SnZnBr6, 2D sheet by DFT-PBE => ionization potential 7.2 eV
ordered Ta0.5Nb0.5O2 (Cmmm), at a pressure of 6 GPa by DFT-PBEsol => lattice constant a 6.924 Å, lattice constant b 6.933 Å, lattice constant c 2.855 Å, density 8.185 g/cm³, mean distance to the nearest neighbour 1.995 Å, shortest distance from O to its first shell of neighbours 1.983 Å
ZrNi2GeN4 (Cm) by optB88-vdW => density of states within about 0.2 eV of the Fermi level 0.430 states/eV per atom
CeEu3O4 (Amm2), at a pressure of 15 GPa by DFT (r2SCAN) => density of states at the Fermi level 0.502 states/eV per atom, spin polarisation near the Fermi level 92.87 %, largest spin moment on one atom 6.432 μB
alpha-Ga4GeO8 by RPBE (remark: doubtful: it includes the strain energy of another functional's geometry) => energy of formation -1.5 eV per atom
MnNaO2 (P-1) by TPSS => net moment 0.0 μB per atom
CaCu5-type Co5La (P6/mmm), (0001) in-plane biaxial strain of -2% by DFT-PBE => strain normal to the (0001) plane 1.936 %
Sn3N4 (I-43d) by TPSS => volume 15 Å³ per atom
Ge2Sc2Te5 (R3m) by rev-vdW-DF2 => lattice constant a 4.086 Å, lattice constant c 53.81 Å, density 5.592 g/cm³, mean distance to the nearest neighbour 2.842 Å, shortest distance from Te to its first shell of neighbours 2.787 Å, longest distance from Te to its first shell of neighbours 3.022 Å
MoHfN2 (P-6m2) by PET-OMat-S (machine-learned potential) => volume 11 Å³ per atom
ordered Sc0.8Al0.2N (R-3m) by PET-OMat-S (machine-learned potential) => energy of formation -1.8 eV per atom
ordered Sc0.5In0.5N (P3m1) by LDA (VWN) (remark: doubtful) => hole mass (harmonic mean over directions) 0.617 m_e
Zr5CN4 (C2/m) by MACE-MPA-0 (machine-learned potential) => energy of formation -1.6 eV per atom
AlScLa2O6 (I4/m), at a pressure of 4 GPa by DFT-PBEsol => calculated smallest direct gap 3.436 eV
AlRuN (P4/nmm) by BLYP => density of states within about 0.2 eV of the Fermi level 0.363 states/eV per atom
Cd2FeO6, sheet by DFT (r2SCAN) => density of states within about 0.2 eV of the Fermi level 0.404 states/eV per atom, largest spin moment on one atom 2.816 μB
spinel Al2CdSe4 by SCAN => energy of formation -0.9 eV per atom
Fe2Co3Ni3 (P4mm), -2.25% uniaxial strain along [110], other dimensions held by DFT-PBEsol (remark: doubtful) => energy relative to the unstrained cell 7.343 meV/atom
TaAlBa2O6 (P4/mmm) by GW (G₀W₀@PBEsol) => calculated band gap 2.5 eV
ordered CdS0.25Se0.5Te0.25 (Pmm2) by PW91 => energy of formation -0.6 eV per atom
Cr2O3 (R-3c), +2% biaxial strain in the (10-10) plane by rigid-ion Morse (force field) => volume 10 Å³ per atom [measured: unstrained Cr2O3 (R-3c): volume = 9.64 Å³/atom (diffraction)]
In2CuAg5 (Pmm2) by MACE-MPA-0 (machine-learned potential) => bulk modulus 76 GPa
Zr3Ga2 (P4/mbm) by DFT-PBE => density 6.830 g/cm³, mean distance to the nearest neighbour 2.725 Å, lattice constant a 7.353 Å, lattice constant c 3.715 Å, mean distance from the Zr site to its first shell of neighbours 2.881 Å [measured: a = 7.349, c = 3.692 Å (U3Si2 type)]
NbYO4 (P21), (001) in-plane biaxial strain of -1% by rev-vdW-DF2 => calculated band gap 2.7 eV [measured: unstrained NbYO4 (C2/c): optical gap = 4.4 eV (luminescence excitation spectrum)]
Ga4Sb3Bi (Cm), Cm atomic arrangement with 46% mixed pairs by PET-OMat-S+D3(BJ) (machine-learned potential) => energy of formation 0.0 eV per atom
ordered KTa0.5Nb0.5O3 (Fm-3m) by MACE-MPA-0 (machine-learned potential) => volume 13 Å³ per atom
ordered YTa0.5Nb0.5O4 (C2), -1.5% uniaxial deformation along [001] by DFT-PBEsol => mean electron mass 2.23 electron masses
AgCrO2 (C2/m), on the lattice of NaCrO2 by PBEsol+U => mean electron mass 0.40 electron masses
NiIBr (R3m) by DFT (LDA) => largest spin moment on one atom 1.244 μB
BiFeO3 (R3c) by rSCAN (remark: not the ground state) => density of states within about 0.2 eV of the Fermi level 0.323 states/eV per atom, spin polarisation near the Fermi level -32.08 %, largest spin moment on one atom 3.950 μB [measured: ordered moment = 3.7 μB (perovskite, for Fe, neutron diffraction)]
SbVS4 (P63/mmc) by PBE+D3(BJ) => net moment 0.2 μB per atom
Ag2TaNbO6 (R3), at 6 GPa by DFT-PBEsol => hole mass (harmonic mean over directions) 1.657 m_e